{"compound": "GeP", "space_group": "P-3m1, no. 164", "method": "r2SCAN+D3(BJ)", "remark": "doubtful: it relaxed to a cell whose proportions differ from the given one's by over 8%", "volume [Å³ per atom]": 21.5, "observed": "GeP (C2/m): volume 20.75 Å³/atom (90 K, diffraction)"}
{"compound": "Zn2MgSe2Te", "space_group": "P3m1, no. 156", "method": "PBEsol", "volume [Å³ per atom]": 25.6}
{"compound": "IrRu2CoSc2", "space_group": "C2/m, no. 12", "method": "HSE06", "volume [Å³ per atom]": 15.8}
{"compound": "AlPt3", "space_group": "R-3m, no. 166", "method": "r2SCAN", "volume [Å³ per atom]": 14.7}
{"compound": "Al2Ir2La", "space_group": "I4/mmm, no. 139", "method": "r2SCAN+SOC", "volume [Å³ per atom]": 19.1}
{"compound": "ZnO", "space_group": "P63mc, no. 186", "method": "PBEsol", "volume [Å³ per atom]": 11.8}
{"compound": "Pt3Zr3Ge2C", "space_group": "I-4m2, no. 119", "method": "PBEsol", "volume [Å³ per atom]": 18.2}
{"compound": "tellurobismuthite (Bi2Te3)", "method": "GFN1-xTB (tight binding)", "volume [Å³ per atom]": 30.3, "observed": "volume 33.87 Å³/atom (diffraction)"}
{"compound": "cubic perovskite CsCaCl3", "space_group": "Pm-3m", "method": "PET-OMAD-S (machine-learned potential)", "volume [Å³ per atom]": 30.6}
{"compound": "YAcRb2S4", "space_group": "P2/m, no. 10", "method": "r2SCAN+SOC", "volume [Å³ per atom]": 30.3}
{"compound": "Ga4InP2Sb3", "space_group": "R3m, no. 160", "system": "under 4 GPa pressure", "method": "LDA", "volume [Å³ per atom]": 24.4}
{"compound": "AlGaScN3", "space_group": "I4mm, no. 107", "system": "under 7.5 GPa pressure", "method": "PBEsol", "volume [Å³ per atom]": 9.5}
{"compound": "PtSi2", "space_group": "Pnnm", "method": "PET-OMAD-S (machine-learned potential)", "volume [Å³ per atom]": 15.8}
{"compound": "PtTl2Br5F", "space_group": "I4mm, no. 107", "method": "SevenNet-0 (machine-learned potential)", "volume [Å³ per atom]": 30.2}
{"compound": "SnBa2S4", "space_group": "Ama2, no. 40", "method": "r2SCAN-L", "volume [Å³ per atom]": 30.3, "observed": "SnBa2S4 (Pna21): volume 29.54 Å³/atom (diffraction)"}
{"compound": "BN", "space_group": "Fmm2, no. 42", "method": "rVV10", "volume [Å³ per atom]": 9.1, "observed": "BN (F-43m): volume 5.91 Å³/atom (diffraction)"}
{"compound": "orthorhombic ZnGeN2", "space_group": "Pna21, no. 33", "system": "+0.75% equibiaxial strain in (001)", "method": "r2SCAN", "volume [Å³ per atom]": 11.5, "observed": "unstrained ZnGeN2 (Pna21): volume 11.40 Å³/atom (diffraction)"}
{"compound": "SnInS3", "space_group": "P-31m, no. 162", "method": "HSE06+D3(BJ)", "volume [Å³ per atom]": 23.3}
{"compound": "SnLi2I6", "space_group": "R-3, no. 148", "method": "LDA", "volume [Å³ per atom]": 31.2}
{"compound": "Al3In2N5", "space_group": "R-3m, no. 166", "system": "+2% uniaxial deformation along [11-20]", "method": "PBEsol", "volume [Å³ per atom]": 10.1}
{"compound": "Mg4S3Te", "space_group": "Cm", "method": "PBEsol", "volume [Å³ per atom]": 24.9}
{"compound": "Zn4AuZr", "space_group": "P6/mmm, no. 191", "method": "r2SCAN+SOC", "volume [Å³ per atom]": 15.9}
{"compound": "Sc6O", "space_group": "P-31m, no. 162", "system": "-1.5% uniaxial deformation along [0001]", "method": "r2SCAN", "volume [Å³ per atom]": 20.8}
{"compound": "GeSn2Si", "space_group": "Cm, no. 8", "method": "GFN1-xTB (tight binding)", "volume [Å³ per atom]": 29.0}
{"compound": "Nb3N2", "space_group": "R-3c", "method": "MACE-MPA-0 (machine-learned potential)", "volume [Å³ per atom]": 12.6}
{"compound": "Fe3Mn2", "space_group": "Fmmm, no. 69", "method": "PBEsol", "volume [Å³ per atom]": 10.7}
{"compound": "VCdAg2Te4", "space_group": "I-42m, no. 121", "system": "-1.5% uniaxial deformation along [001]", "method": "HISS", "remark": "doubtful: it relaxed to a cell whose proportions differ from the given one's by over 8%", "volume [Å³ per atom]": 32.2}
{"compound": "Al2ZrSr2BaO9", "space_group": "P-3m1, no. 164", "system": "-0.5% equibiaxial strain in (0001)", "method": "r2SCAN+SOC", "volume [Å³ per atom]": 12.2}
{"compound": "ZrSiC2", "space_group": "P63mc, no. 186", "system": "-0.75% equibiaxial strain in (0001)", "method": "r2SCAN", "volume [Å³ per atom]": 13.2}
{"compound": "Pd2YAl", "space_group": "P4/mmm, no. 123", "method": "r2SCAN+rVV10", "volume [Å³ per atom]": 17.3}
{"compound": "ZnCd2S2Te", "space_group": "I-4m2, no. 119", "method": "HSE06", "volume [Å³ per atom]": 26.4}
{"compound": "HfRhCuZn", "space_group": "I-4m2", "method": "LDA", "volume [Å³ per atom]": 14.2}